Calculated properties

HSE predicts that MnNb4 in I4/m, No. 87 has a density of states within about 0.2 eV of the Fermi level of 0.764 states/eV per atom.

GGA-PBEsol predicts that ZnCdSnO3 in P-3m1, No. 164 has a formation energy of -1.03 eV/atom.

LDA (VWN) predicts that AuTa4 in I4/m, No. 87 has a density of states within about 0.2 eV of the Fermi level of 0.868 states/eV per atom.

LDA+SOC predicts that Cu3Au-type MnNi3 has a calculated band gap of 0.00 eV. Measurements on MnNi3 (Pm-3m) find a band gap of 0 eV (ordered fcc, metallic, no gap).

HSE predicts that Sn2Ba in P63/mmc, No. 194 has a volume of 35.9 Å³/atom. When Sn2Ba (P-3m1) is measured, the volume is 34.65 Å³/atom (293 K, diffraction).

HSE gives ZnSrO2 in Cmcm, No. 63 (on the lattice of BaZnO2) a calculated band gap of 3.14 eV. Measurements on ZnSrO2 (Pnma) find a band gap of 3.95 eV (nanostructure, optical absorption edge).

TASK predicts that Zn3Hg3S4Te2 in Cm, No. 8 has a calculated band gap of 0.98 eV.

PET-OMat-S (machine-learned potential) predicts that Al2BaGe2O8 in P-3, No. 147 has a lowest optical phonon at the zone centre (negative if imaginary) of 76.17 cm⁻¹, a mean lattice thermal conductivity at 300 K of 3.079 W/(m K), a lattice thermal conductivity across the c axis at 300 K of 3.506 W/(m K), a lattice thermal conductivity along the c axis at 300 K of 2.224 W/(m K) and a mean lattice thermal conductivity at 300 K with a single isotope of each element of 3.092 W/(m K).

PET-OMAD-S+D3(BJ) (machine-learned potential) gives I8BrCl3 in P1, No. 1 a volume of 34.6 Å³/atom.

PBEsol+D3 predicts that SrSnO3 in Cmcm (+1.6% uniaxial strain along [100], other dimensions held) has a calculated band gap of 1.90 eV. In experiments on unstrained SrSnO3 (Pnma), the band gap is 4.0 eV (approximate value).

HISS predicts that Sn4PdPt in P4/mmm, No. 123 (remark: without LO-TO splitting) has a highest zone-center phonon of 173 cm-1.

rev-vdW-DF2 predicts that IrPd3GeSi3 in R3, No. 146 has a density of states within about 0.2 eV of the Fermi level of 0.368 states/eV per atom.